bismuth oxysulfide (Bi2O2S) (Pnnm, orthorhombic) / r2SCAN+rVV10 / formation energy -1.11 eV/atom
gallium arsenate (GaAsO4) (Cmmm, orthorhombic) / r2SCAN meta-GGA / formation energy -1.61 eV/atom [measured: GaAsO4 (P3121): formation enthalpy -240.6 kcal/mol (298 K)]
Co3BeSi4 (I-4m2, tetragonal) / DFT (PBEsol) / formation energy -0.55 eV/atom
CoGa3 (P42/mnm) / r2SCAN meta-GGA / formation energy -0.19 eV/atom [measured: formation enthalpy -118 kJ/mol (give or take 0.023, by high-temperature direct synthesis calorimetry)]
Mg3CdZn4Si6As12S2 (R3, rhombohedral) / r2SCANh / formation energy -0.46 eV/atom
CsIn2Sb2 (I4/mmm, tetragonal) / r2SCAN+rVV10 / formation energy -0.40 eV/atom
Gd9Ti6NbO28 (P1) / r2SCAN meta-GGA / formation energy -3.56 eV/atom
Mg2In (P-62m, hexagonal) / r2SCAN meta-GGA / formation energy -0.13 eV/atom
Ta2O3F3 (Pmmm, orthorhombic) / r2SCAN meta-GGA / formation energy -3.14 eV/atom
BaNb2Te4 (Pbcm) / HSE06 hybrid DFT / formation energy -0.94 eV/atom
Sc4Hf2Tc3Al3 (P-3m1, trigonal) / r2SCAN meta-GGA / formation energy -0.44 eV/atom
Ba2CdAsP (Cmc21, orthorhombic) / r2SCAN+rVV10 / formation energy -1.13 eV/atom
Bi2GeO5 (Cmc21, orthorhombic) / HSE06 hybrid DFT / formation energy -1.38 eV/atom
Al2Si13P2S2 (P-4m2) / HSE06+D3 / formation energy -0.23 eV/atom
AgBe2AlTe4 (I-42m, tetragonal) / HSE06 hybrid DFT / formation energy -0.45 eV/atom
MgAl2GeN4 (Pmn21) / r2SCAN+rVV10 / formation energy -1.23 eV/atom
ZnGe4Te5 (P3m1) / HSEsol / formation energy -0.14 eV/atom
SnReO3 (R-3, rhombohedral) / r2SCAN+rVV10 / formation energy -1.49 eV/atom
Bi4Te (P-3m1, trigonal) / DFT (PBEsol) / formation energy -0.04 eV/atom
Ba4Ca2Si6O12(CN2)3N2 (P-1, triclinic) / PBE0 / formation energy -2.12 eV/atom
Ba3Nb6Si4O26 (P31m) / r2SCAN meta-GGA / formation energy -3.11 eV/atom
Ti3Ge (I-4, tetragonal) / r2SCAN meta-GGA / formation energy -0.49 eV/atom
TlTaW2Se6 (P-62m, hexagonal) / r2SCAN+rVV10 / formation energy -0.68 eV/atom
RbSbSiO5 (Pna21, orthorhombic) / r2SCAN meta-GGA / formation energy -2.29 eV/atom
NaLi2In3Se3S3 (Cm, monoclinic) / r2SCAN+rVV10 / formation energy -1.04 eV/atom
Sc2TcCu (P4/mmm, tetragonal) / r2SCAN meta-GGA / formation energy -0.25 eV/atom
TiP2O6S (Fdd2) / r2SCAN+rVV10 / formation energy -2.32 eV/atom
InSb2SeS3Cl (P2/m) / r2SCAN+rVV10 / formation energy -0.57 eV/atom
Fe5Co2Sn (R-3m) / r2SCAN meta-GGA / formation energy -0.02 eV/atom
CuAsS (Imm2, orthorhombic) / r2SCAN+rVV10 / formation energy -0.17 eV/atom [measured: CuAsS (Pnma): formation enthalpy -0.222 eV per atom (at 298 K, by electromotive force measurements)]
AlTi2O4N (Cmcm, orthorhombic) / r2SCAN meta-GGA / formation energy -2.89 eV/atom
PbPtO2 (Cmcm, orthorhombic) / r2SCAN meta-GGA / formation energy -0.73 eV/atom